Simulation summary

## tetragonal InS (indium sulfide) (space group I4/mcm)
DFT (LDA) results
volume: 23.2 Å³/atom
experimental value: InS (Pnnm): volume 23.29 Å³/atom (diffraction)